{"formula": "Bi2Se3", "case": "freestanding sheet, biaxially strained in plane by +2%", "xc": "HSE06", "calculated E_gap [eV]": 1.25}
{"formula": "wurtzite SeZn", "xc": "PBE", "remark": "doubtful", "direction-averaged optical dielectric constant": 7.179, "direction-averaged n(0)": 2.679, "lab value": "SeZn (F-43m): electronic permittivity = 5.7, refractive index = 2.4 (mean value)"}
{"formula": "GeSnO2", "sg": "P4mm", "case": "at 2 GPa", "xc": "PET-OMat-S+D3(BJ) (machine-learned potential)", "mean atomic volume [A^3/atom]": 14.7}
{"formula": "Cu", "xc": "PBEsol", "mean atomic volume [A^3/atom]": 11.4, "lab value": "volume = 11.81 Å³/atom (diffraction)"}
{"formula": "ScTlS2", "sg": "P63/mmc", "case": "+1% biaxial strain in the (10-10) plane", "xc": "r2SCAN", "remark": "without LO-TO splitting", "highest optical phonon frequency at Γ [cm-1]": 365}
{"formula": "R8 Si", "case": "under biaxial strain of +0.5% in the (0001) plane", "xc": "SCC-DFTB (tight binding)", "lowest q = 0 optical phonon frequency ν_opt (minus sign if imaginary) [cm-1]": 135.2}
{"formula": "Cu2InScO4", "sg": "P-3m1", "xc": "PBE", "calculated E_gap [eV]": 0.66}
{"formula": "CuKO", "sg": "P6_3/mmc", "xc": "PBEsol", "lattice parameter along the a axis [Å]": 3.478, "length of lattice vector c [Å]": 8.755, "volumetric mass density [g/cm3]": 4.295, "mean nearest-neighbour distance [Å]": 2.329, "lab value": "CuKO (KAgO type, I-4m2): density = 3.32 g/cm³ (X-ray density)"}
{"formula": "WC-type VN", "sg": "P-6m2", "xc": "r2SCAN", "mean atomic volume [A^3/atom]": 8.6, "lab value": "VN (Fm-3m): volume = 8.82 Å³/atom (293 K, diffraction)"}
{"formula": "O2Ti", "sg": "P4_2/nmc", "xc": "WC", "mean atomic volume [A^3/atom]": 9.7, "lab value": "O2Ti (P42/mnm): volume = 10.41 Å³/atom (diffraction)"}
{"formula": "N4PbSi2", "sg": "I-42d", "xc": "r2SCAN", "formation energy from the elements [eV per atom]": -0.40}
{"formula": "TaSi2", "sg": "Fddd", "xc": "SCAN", "density of states at the Fermi level [states/eV per atom]": 0.282}
{"formula": "Sc2SnZn", "sg": "P4/mmm", "case": "using the Sc2ZnPb cell parameters", "xc": "PBE", "electronic DOS in a window of about ±0.2 eV centered on the Fermi energy [states/eV per atom]": 0.658, "average vF [10⁵ m/s]": 3.199}
{"formula": "NbO4Ru", "sg": "P2_1/c", "xc": "r2SCAN", "calculated E_gap [eV]": 0.00}
{"formula": "GaInO3", "sg": "R3c", "case": "under biaxial strain of +2% in the (10-10) plane", "xc": "HSE06@PBE", "calculated E_gap [eV]": 3.09, "lab value": "unstrained GaInO3 (β-Ga2O3 type, C2/m): band gap = 3.3 eV (approximate)"}
{"formula": "Al2SnZr", "sg": "Pmm2", "xc": "PBE", "electronic DOS in a window of about ±0.2 eV centered on the Fermi energy [states/eV per atom]": 0.415, "Hill-averaged shear modulus GH [GPa]": 44.38, "Hill-averaged Young's modulus [GPa]": 113.2, "νH": 0.275, "polycrystalline P-wave velocity [km/s]": 5.141, "polycrystalline shear wave velocity [km/s]": 2.862}
{"formula": "Al5P4As", "sg": "Cm", "xc": "GFN1-xTB (tight binding)", "remark": "without LO-TO splitting", "highest optical phonon frequency at Γ [cm-1]": 401}
{"formula": "CoFe4NiPt2", "sg": "Amm2", "xc": "PBEsol", "longest center-to-vertex distance in the Co coordination polyhedron [Å]": 2.703}
{"formula": "Ga3O6Y", "sg": "R3", "xc": "HSE06@PBE", "calculated E_gap [eV]": 4.21}
{"formula": "OZn", "sg": "P4/nmm", "xc": "rev-vdW-DF2", "formation energy from the elements [eV per atom]": -1.15, "lab value": "OZn (zincite, P63mc): formation enthalpy = -348.3 kJ/mol (298 K)"}
{"formula": "S2Ti", "sg": "P-3m1", "case": "under biaxial strain of +3% in the (0001) plane", "xc": "r2SCAN+rVV10", "calculated lowest direct band-gap energy E_dir [eV]": 0.491}
{"formula": "C2Hf3N", "sg": "C2/m", "case": "under biaxial strain of +2.25% in the (010) plane", "xc": "r2SCAN", "lattice parameter along the a axis [Å]": 14.47, "cell length b [Å]": 3.217, "length of lattice vector c [Å]": 6.653, "volumetric mass density [g/cm3]": 12.63, "mean nearest-neighbour distance [Å]": 2.302, "shortest bond length from Hf to its first coordination sphere [Å]": 2.285}
{"formula": "N8Si6Sr", "sg": "Imm2", "xc": "PBEsol", "lattice parameter along the a axis [Å]": 7.889, "cell length b [Å]": 9.300, "length of lattice vector c [Å]": 4.813, "volumetric mass density [g/cm3]": 3.463, "mean nearest-neighbour distance [Å]": 1.780, "shortest bond length from N to its first coordination sphere [Å]": 1.682, "lab value": "a = 7.855, b = 9.26, c = 4.801 Å (diffraction, on the paper's own axes)"}
{"formula": "Ge3N8SiSn2", "sg": "Pm", "case": "under biaxial strain of -1% in the (001) plane", "xc": "PBE0@PBE", "calculated lowest direct band-gap energy E_dir [eV]": 3.211}
{"formula": "GeN2Zn", "sg": "P2_1/c", "case": "under uniaxial strain of +2% in the [100] direction", "xc": "r2SCAN", "calculated E_gap [eV]": 1.83, "lab value": "unstrained GeN2Zn (Pna21): band gap = 3.2 eV (powder, diffuse reflectance at room temperature)"}
{"formula": "Al3CuPd3Pt", "sg": "P4mm", "xc": "r2SCAN", "mean atomic volume [A^3/atom]": 14.0}
{"formula": "Cd2PCl", "case": "sheet, +0.8% uniaxial strain in its plane, at right angles to a shortest lattice vector", "xc": "PBE", "E_strain [meV/atom]": 0.110, "uniaxial stress (tension positive) [N/m]": 0.178}
{"formula": "Ba2Cu3LaO7", "sg": "Pmmm", "case": "pressurized to 2.5 GPa", "xc": "PBEsol", "mean atomic volume [A^3/atom]": 13.2}
{"formula": "Nb3O8Zr", "sg": "C222", "xc": "PBE", "mean atomic volume [A^3/atom]": 12.9}
{"formula": "MoReTe4", "sg": "P-6m2", "xc": "r2SCAN", "calculated E_gap [eV]": 0.00}
{"formula": "BSb2Sc", "sg": "P3m1", "xc": "MACE-MPA-0 (machine-learned potential)", "remark": "doubtful: it relaxed to a cell whose proportions differ from the given one's by over 8%", "lowest q = 0 optical phonon frequency ν_opt (minus sign if imaginary) [cm-1]": 50.78}
{"formula": "Al2NiTa", "sg": "Fm-3m", "xc": "r2SCAN", "remark": "without LO-TO splitting", "highest optical phonon frequency at Γ [cm-1]": 308}